First-principles data

Within r²SCAN+rVV10, BiScO$_3$ (bismuth scandium oxide) (R3c, no. 161) is found to have an atomic volume of 13.5 Å^3/atom. In the lab, BiScO3 (C2) shows a volume of 13.73 Å³/atom (diffraction).
LaAuGe (P$\bar{6}$m2, no. 187) was studied in r²SCAN, where its ρ equals 9.37 g/cm³, its formation energy with respect to competing phases equals 29 meV atom⁻¹, its cohesive energy (E$_{coh}$) equals 4.69 eV per atom and its total DOS at the Fermi energy equals 0.61 per eV per atom.
Within r²SCAN, the (10-12) surface of IrB (P63/mmc) is found to have a surface energy σ of 2.02 J/m^2.
NaCr$_3$S$_3$ (P6$_3$/m, no. 176) was studied in r²SCAN+rVV10, where its E$_{form}$ equals -0.88 eV per atom.